First-principles data

Li2SiTe3 [Imm2], fixed Li2GeTe3 cell / DFT-HSE06 / computed Eg: 0.85 eV
MnFe4Al3 [P4/mmm], uniaxial strain ε = +2% along [001] / DFT-PBEsol / cell parameter a: 2.786 Å / unit-cell parameter c: 11.62 Å / density: 6.616 g/cm3 / mean nearest-neighbour (NN) spacing: 2.426 Å / shortest Fe–neighbor distance in the first coordination shell: 2.388 Å / d_max from Fe to its first coordination shell: 2.996 Å
AgGa6Sn [Cmmm], ordered P4/mmm structure / DFT-r2SCAN / electronic density of states near the Fermi level (within about 0.4 eV): 0.352 states/eV per atom
V2ZrTiSi4 [Pm] / PET-OMAD-S (machine-learned potential) / enthalpy of formation: -0.65 eV/atom
Ru2NiSn3 [Cmmm], fixed Fe2NiSn3 cell / DFT-PBEsol (remark: doubtful) / spin polarization ratio near the Fermi energy: -7.70 %
rhombohedral Lu6MoO12 [R-3] / DFT-HSE06 / computed direct gap Eg,dir: 3.711 eV
strontium nitride hydride [Fd-3m], fixed Sr2NF cell / r²SCAN+D3(BJ) / me*: 0.71 mₑ
Zn2CuGaSe4 [Pmm2] / DFT-r2SCAN / density: 5.359 g/cm3 / mean nearest-neighbour (NN) spacing: 2.399 Å
Ti4InSiN2 [P-6m2] / DFT-r2SCAN / density: 5.637 g/cm3 / mean nearest-neighbour (NN) spacing: 2.270 Å / cell parameter a: 3.035 Å / unit-cell parameter c: 13.38 Å / average distance from the Si site to its 12 nearest neighbors: 2.845 Å
NbSn2 [Fddd], +0.8% (001) biaxial strain / DFT-r2SCAN / electronic density of states near the Fermi level (within about 0.4 eV): 0.500 states/eV per atom / ΔE vs. the undeformed cell: 1.697 meV/atom / average in-plane stress (tensile positive): 1.599 GPa
cubic rubidium manganese trichloride / revTPSS / computed Eg: 2.99 eV
TaCuGa2 [P4/mmm] / DFT-r2SCAN / C13: 109.0 GPa / C33: 269.9 GPa / C44: 83.51 GPa / νH: 0.278 / longitudinal sound velocity vl (polycrystalline): 4.983 km s⁻¹ / shear sound speed (polycrystalline): 2.765 km s⁻¹
Sc2AgCu2 [I4/mmm] / r²SCAN+rVV10 / volume: 16.7 Å³/atom
RbLiH2Br2Cl2 [C2], ordering with C2 symmetry, 44% of pairs unlike / DFT-PBEsol / energy per atom referenced to the C2-ordered phase with 67% unlike pairs: 2.311 meV/atom
WPtNi4Si6 [P4mm] / DFT-HSE06 / computed Eg: 0.00 eV
ZrRuCoAl [F-43m] / TM / volume: 14.4 Å³/atom
germanium selenide [P63/mmc], at 0.5 gigapascals / DFT-PBEsol / computed Eg: 0.00 eV [expt.: GeSe (Pnma) at ambient pressure: band gap = 1.13 eV (single crystal, room-temperature absorption)]
YAl3B2N6 [P3m1], at 10 gigapascals / DFT (LDA) / computed direct gap Eg,dir: 2.013 eV
fluorite-type tin dioxide / MS-B86bl / enthalpy of formation: -1.29 eV/atom [expt.: SnO2 (tetragonal, P42/mnm): formation enthalpy = -580.7 kJ/mol (298 K)]
V4Pd [Fmmm], at 8 GPa / DFT-HSE06 / electronic density of states near the Fermi level (within about 0.2 eV): 0.715 states/eV per atom
FeSi2 [Fm-3m] / AM05+SOC / electronic density of states near the Fermi level (within about 0.2 eV): 0.861 states/eV per atom
HgAt2 [I-42d] / DFT (LDA) / bulk modulus B0: 15 GPa
Ni2AgCu2Al5 [C2/m], +2.4% biaxial strain in the (010) plane / SevenNet-0 (machine-learned potential) / volume: 14.7 Å³/atom
NaHCl2 [Pnnm] / DFT-r2SCAN / hole effective mass (harmonic mean over directions): 1.414 mₑ